* Bi1 O8 Rb1 Se2 [R-3]: HSE06 computed Eg 4.80 eV
* Mg3 Mn1 Se4 [P-43m]: HSE06 computed Eg 3.30 eV
* I4 Li1 Te1 [Cccm]: HSE06 computed Eg 0.00 eV
* Al2 Cu3 Zn1 [P4/mmm]: r2SCAN computed Eg 0.00 eV
* Na4 Sc3 Se8 Tm1 [R-3m]: r2SCAN (remark: 4f levels left out) computed Eg 1.75 eV
* La3Rh4Zn4 [Immm]: r2SCAN computed Eg 0.00 eV
* KBe2AsH2 [Cmcm]: HSE06 computed Eg 3.12 eV
* Bi1 C1 Zr2 [R3m]: r2SCAN computed Eg 0.00 eV
* Bi1 Fr2 I6 Li1 [Fm-3m]: r2SCAN+rVV10 computed Eg 2.36 eV
* Np2 O2 Se1 [P-3m1]: HSE06 computed Eg 1.97 eV
* Ag1 Ga2 Y3 [P4/mmm]: r2SCAN computed Eg 0.00 eV
* GeSe [I4/m]: HSE06 computed Eg 1.29 eV; vs experiment: GeSe (Pnma): band gap = 1.0 eV (single crystal, optical absorption)